Computed values

crystal, space group, system, method, computed widest gap near the Fermi level [eV], computed gap between filled and empty levels [eV], experiment
InTe, P-6m2, "neutral vacancy on the tellurium sublattice (VTe) (site 1 of 2), 32-atom supercell", HSE06+D3(BJ), 0.362, 0.362, "undoped InTe (tetragonal TlSe-type, I4/mcm): band gap 0.4 eV (77 K, scanning tunnelling spectroscopy)"